Simulation summary

MACE-MPA-0+D3(BJ) (machine-learned potential) predicts that C22H14N2 (P21/c, No. 14) has an atomic volume of 9.4 A^3/atom. Experiment gives C22H14N2 (P21/c) a volume of 9.59 Å³/atom (293 K, diffraction).